| Formula | Symmetry | System | Theory | Remark | Result | lab value |
|---|---|---|---|---|---|---|
| Ca2SeF2 | I4/mmm | - | DFT (LDA) | - | volume 16.5 A^3/atom | - |
| MgLaCuP2 | P3m1 | -2.4% (11-20) biaxial strain | DFT (r2SCAN) | without LO-TO splitting | highest Γ-point phonon frequency 396 cm⁻¹ | - |
| Mg2SeTe | R-3m | - | AM05 | - | direction-averaged hole mass m_h (harmonic mean) 0.298 m_0 | - |
| GaAlN2 | R-3m | - | hybrid DFT (HSE06) | - | computed lowest direct bandgap 4.334 eV | - |
| MgAl2GeN4 | I-42m | - | PET-MAD-S 1.6 (machine-learned potential) | - | volume 11.1 A^3/atom | - |
| Ni2ZnSb | Fm-3m | - | hybrid DFT (HSE06) | without LO-TO splitting | highest Γ-point phonon frequency 176 cm⁻¹ | - |
| Ti2NbPt | Fm-3m | - | HISS+SOC | - | electronic DOS in a window of about ±0.2 eV centered on the Fermi energy 0.729 states/eV per atom; average v_F 3.380 10⁵ m/s | - |
| YRu2GeP | I4mm | - | DFT-PBEsol | doubtful: it relaxed to a cell whose proportions differ from the given one's by over 8% | electronic DOS in a window of about ±0.4 eV centered on the Fermi energy 0.392 states/eV per atom | - |
| scheelite-type CaMoO4 | I4_1/a | +1% (110) biaxial strain, out-of-plane dimension fixed | DFT (r2SCAN) | without LO-TO splitting | highest Γ-point phonon frequency 890 cm⁻¹ | unstrained CaMoO4 (I41/a): highest zone-centre phonon = 877 cm⁻¹ (Raman spectroscopy) |
| HfMoS3Te | P3m1 | - | hybrid DFT (HSE06) | - | electronic DOS in a window of about ±0.2 eV centered on the Fermi energy 0.123 states/eV per atom | - |
| RbHgScF6 | P312 | +2.4% uniaxial strain along [11-20] | DFT (r2SCAN) | - | total (electronic + ionic) dielectric constant 7.5 | - |
| Pb2SnSTe2 | P3m1 | - | DFT (r2SCAN) | - | volume 31.4 A^3/atom | - |
| Sr2SCl2 | R-3m | constrained to the Sr2SBr2 lattice | PET-OMAD-S+D3(BJ) (machine-learned potential) | - | lowest zone-centre optic mode frequency (negative when imaginary) 67.25 cm⁻¹ | - |
| IrRhCdGa | F-43m | - | optB86b-vdW | - | electronic DOS in a window of about ±0.2 eV centered on the Fermi energy 0.312 states/eV per atom; average v_F 7.349 10⁵ m/s | - |
| ZrPtGe | F-43m | at 6 GPa | DFT (r2SCAN) | - | volume 18.9 A^3/atom | ZrPtGe (Pnma) at ambient pressure: volume = 16.91 Å³/atom (295 K, diffraction) |
| NaAuHPS4 | P1 | - | r2SCAN+SOC | doubtful | m_e* 1.26 m_0 | - |
| Hf5Hg | P4/mmm | - | TPSS | - | electronic DOS in a window of about ±0.2 eV centered on the Fermi energy 1.143 states/eV per atom | - |
| SrPdAuAg | I-4m2 | - | HSE12s | - | electronic DOS in a window of about ±0.2 eV centered on the Fermi energy 0.231 states/eV per atom; average v_F 9.758 10⁵ m/s | - |
| Mg2WO5 | Cmcm | - | DFT (r2SCAN) | - | m_e* 1.33 m_0 | - |
| InAl3P2As2 | R3m | external pressure of 2 GPa | SOGGA | - | mean electronic dielectric constant ε_∞ 9.589; polarization-averaged long-wavelength refractive index 3.097; double refraction (n_e − n_o) 0.022 | - |
| LaPdZn2Al | Imm2 | - | DFT (r2SCAN) | - | electronic DOS in a window of about ±0.2 eV centered on the Fermi energy 0.669 states/eV per atom; polarization-averaged intraband plasma energy 5.080 eV; (ρλ)_avg over directions 10.80 10⁻¹⁶ Ω m² | - |
| Mg3BN3 | P4/mmm | - | r2SCAN+rVV10 | - | m_e* 0.29 m_0 | - |
| YInS3 | Cmc2_1 | - | rVV10 | - | direction-averaged hole mass m_h (harmonic mean) 0.553 m_0; shear modulus (VRH average) 15.30 GPa; modulus of elasticity (Hill average) 40.41 GPa; Poisson's ratio (Hill) 0.320 | - |
| NbRh2Al3 | P4/mmm | -2% (001) biaxial strain | PET-OMat-S (machine-learned potential) | - | E(ε) − E(0) 9.103 meV/atom; avg. in-plane stress (+ = tension) -5.021 GPa | - |